DFT results

zinc-blende SiGe in F-43m, -0.8% biaxial strain in the (001) plane / GLLB-SC / calculated minimum direct energy gap: 2.330 eV
TlI-type SnS / HSE06@PBE (remark: doubtful) / calculated minimum direct energy gap: 1.391 eV [experimental value: SnS (orthorhombic alpha, Pnma): smallest direct gap = 1.5 eV]
HfPtSi in F-43m / PBE / calculated minimum direct energy gap: 2.117 eV
NaBiO2 in R-3m / r2SCAN / calculated minimum direct energy gap: 1.928 eV
ordered Sn0.5Si0.5C in P63mc, No. 186 / GW (G₀W₀@PBE) / calculated minimum direct energy gap: 2.843 eV
La2ScAlO6 in R-3, No. 148 / PBE / calculated minimum direct energy gap: 4.453 eV
ordered Zr0.75Ti0.25O2 in Amm2, No. 38, at 8 GPa / HSEsol / calculated minimum direct energy gap: 4.464 eV
SnO2 in C2/c, No. 15 / PBE0@PBE / calculated minimum direct energy gap: 3.481 eV [experimental value: SnO2 (rutile, P42/mnm): band gap = 3.5 eV]
anatase HfO2 in I41/amd, -3% biaxial strain in the (001) plane, other dimensions held / PBE / calculated minimum direct energy gap: 4.983 eV [experimental value: unstrained HfO2 (phase not stated): smallest direct gap = 5.9 eV]
In2AlGaO6 in R3, No. 146 / RPBE / calculated minimum direct energy gap: 2.078 eV
GeSSe, two-dimensional (2D) nanosheet, on the lattice of SnSSe / HSE03 / calculated minimum direct energy gap: 1.290 eV
TaVO5 in Cmcm, No. 63, at 2 GPa / r2SCAN / calculated minimum direct energy gap: 1.575 eV
YTaO4 in P-4m2, No. 115, at 6 GPa / GW (G₀W₀@PBE) / calculated minimum direct energy gap: 4.138 eV [experimental value: YTaO4 (C2/c) at ambient pressure: optical gap = 5.0 eV (single crystal, absorption edge from Tauc plots of polarized transmittance)]
tetragonal BaTiO3 in P4mm, -0.75% biaxial strain in the (100) plane / PBE+U / calculated minimum direct energy gap: 2.602 eV [experimental value: unstrained BaTiO3 (tetragonal, P4mm): smallest direct gap = 3.13 eV (single crystal, 298 K, from k^2 extrapolation, optical absorption edge)]
GeSi2N4 in P21/m, No. 11, +1.6% biaxial strain in the (001) plane, other dimensions held / HSE06@PBE / calculated minimum direct energy gap: 4.708 eV
ideal β-cristobalite SiO2 / PBE0@PBE / calculated minimum direct energy gap: 7.960 eV [experimental value: SiO2 (P42/mnm): optical gap = 8.75 eV (single crystal, 290 K, optical absorption threshold)]